[HSE06 hybrid DFT] ScNi2Si2 (scandium nickel silicide) in I4/mmm: ΔHf = -0.82 eV atom⁻¹
[PET-OMat-S (machine-learned potential)] Ru-Cu-Al compound Ru2CuAl3 in Amm2 (remark: doubtful: it relaxed to a cell whose proportions differ from the given one's by over 8%): ΔHf = -0.36 eV atom⁻¹
[SevenNet-0 (machine-learned potential)] Au-Cu-Sn compound Au2CuSn in R3m, -1.5% (10-10) biaxial strain, out-of-plane dimension fixed: lowest zone-centre optic mode frequency (negative when imaginary) = 66.94 cm-1
[TPSS] Ca2VO4 (calcium vanadium oxide) in I4/mmm, using the Sr2VO4 cell parameters: computed E_gap = 0.00 eV
[MACE-MPA-0 (machine-learned potential)] Cd-Ag compound CdAg5 in F-43m: volume per atom = 19.9 Å³ per atom
[HSE06 hybrid DFT] MnRuRhGe in F-43m: computed E_gap = 0.00 eV
[DFT (PBEsol)] Sc-Hf-Ag compound ScHfAg4 in P4/mmm (remark: without LO-TO splitting): highest Γ-point phonon frequency = 225 cm-1
[r2SCAN meta-GGA] Mn-Zn-Sn compound MnZnSn in P4/nmm (remark: not the ground state): ΔHf = -0.05 eV atom⁻¹
[SCAN] KF (potassium fluoride) in Fm-3m, biaxially strained by -1.6% in the (111) plane: volume per atom = 18.3 Å³ per atom [measured: unstrained KF (Fm-3m): volume 19.11 Å³/atom (diffraction)]
[optPBE-vdW] KLa2FeO6 (potassium lanthanum iron oxide) in R-3: ΔHf = -2.54 eV atom⁻¹
[r2SCAN meta-GGA] Rb2HfClBr5 in I4mm: lattice parameter a = 7.582 Å, unit-cell parameter c = 10.56 Å, ρ = 4.290 g/cm^3, average nearest-neighbor distance = 2.831 Å
[AM05] ordered CuTe0.5S0.5 in Cmc2_1: density of states N(E) averaged over approximately EF ± 0.2 eV = 0.219 states/eV per atom